Simulation summary

Compound; Symmetry; Case; Theory; Remark; Mean atomic volume [Å3/atom]; measured
strontium dibromide; P4_2/mnm; -; vdW-DF-C09; -; 36.8; SrBr2 (P4/n): volume = 32.08 Å³/atom (diffraction)
In2GaAlO6; P-6m2; -; TPSS; -; 11.4; -
Mg2AsI; R3m; +1.5% [11-20] uniaxial strain; DFT (PBEsol); -; 31.3; -
ZnBi; Pbca; -; SevenNet-l3i5 (machine-learned potential); -; 28.4; ZnBi (P63mc): volume = 33.44 Å³/atom (diffraction)
In2GaAlN4; P3m1; -; DFT (PBE); -; 13.6; -
ThGa2; I4_1/amd; +1.6% biaxial strain parallel to (001); MACE-MPA-0 (machine-learned potential); -; 22.9; unstrained ThGa2 (I41/amd): volume = 22.10 Å³/atom (diffraction)
Be4CuAl; F-43m; -; DFT (PBE); -; 9.6; -
WMoGe2Si2; P4mm; +1% [110] uniaxial strain; DFT (PBE); -; 14.6; -
In4N3As; Pmm2; -; GFN1-xTB (tight binding); -; 19.1; -
Ti4PtSi3; Pm; -3% uniaxial strain along [001]; SevenNet-l3i5 (machine-learned potential); -; 15.6; -
Ba2ZrTiO6; P4/mmm; +1.5% biaxial strain parallel to (001); DFT (PBEsol); -; 14.0; -
Li2ZrMoO6; R3; -; DFT (PBEsol); -; 10.7; -
AgMnF4; P-43m; -; MACE-MPA-0 (machine-learned potential); -; 18.4; -
Ir4C; Pm-3m; -; PET-OMat-S (machine-learned potential); -; 13.5; -
Ti2S3Te; P3m1; -2% biaxial strain parallel to (0001); PBE+D3(BJ); -; 19.3; -
cubic antiperovskite rubidium auride oxide; -; -; PW91; -; 35.2; volume = 33.29 Å³/atom (diffraction)
ε-gallium(II) telluride; P-6m2; -; SevenNet-0+D3(BJ) (machine-learned potential); -; 30.0; GaTe (C2/m): volume = 29.94 Å³/atom (diffraction)
Ga2PAs; P3m1; -1.5% biaxial strain in the (0001) plane; DFT-LDA; -; 20.4; -
Sr3Mg3N4; P2/m; -; DFT (PBE); -; 18.7; -
NiHI; P6_3/mmc; -; SevenNet-0 (machine-learned potential); doubtful: it relaxed to a cell whose proportions differ from the given one's by over 8%; 17.3; -
C14 zirconium dialuminide; -; at 4.5 gigapascals; DFT (PBE); -; 17.1; -
Sc7AlN8; Cmmm; -; DFT-LDA; -; 10.6; -
GeBiGaS4; I-4m2; at 1.5 gigapascals; DFT (PBE); -; 21.8; -
Sr2PbO3; Immm; -; SevenNet-0 (machine-learned potential); -; 18.4; -